Calculated properties

Ga2Al4P3As3 (space group Pm, no. 6), -1% biaxial strain in the (001) plane by HSE06@PBE -> calculated Eg 1.9 eV
C2Cl4N3As (space group Cmcm, no. 63) by rVV10 -> B0 14 GPa
Au6InO8 (space group Fm-3m, no. 225) by MACE-MPA-0 (machine-learned potential) -> lowest zone-centre optic mode frequency (negative when imaginary) 57.17 cm⁻¹
1T-MnTe2 (space group P-3m1) by HSE -> calculated Eg 0.0 eV
Ta2Ni5Pd5 (space group Pmmm, no. 47) by r²SCAN -> longest Ta bond length in the first coordination shell 2.707 Å
TaNb11 (space group Immm) by MACE-MPA-0 (machine-learned potential) -> lowest zone-centre optic mode frequency (negative when imaginary) 80.88 cm⁻¹
1T'-TaTe2 (space group C2/m, no. 12), at 4.5 GPa by rev-vdW-DF2 -> DOS near EF (about ±0.2 eV) 0.363 states/eV per atom
MgCu2I4 (space group I-42m) by r²SCAN -> B0 22 GPa
VMo2PtTe8 (space group P2/m, no. 10) by LDA (remark: doubtful: it includes the strain energy of another functional's geometry) -> E_form -0.1 eV atom⁻¹
Co2WSi2 (space group I4/mmm, no. 139) by GGA-PBEsol -> lowest zone-centre optic mode frequency (negative when imaginary) 103.1 cm⁻¹
BiNbO4 (space group I41/a, no. 88), on the lattice of BiVO4 by r2SCANh -> calculated minimum vertical band gap 4.059 eV [experimental value: BiNbO4 (P-1): optical gap = 3.36 eV (at an unstated temperature, by diffuse reflectance, on a polycrystal)]
NaAlTe2 (space group I-42d, no. 122) by r²SCAN -> ΘD (elastic) 150.4 K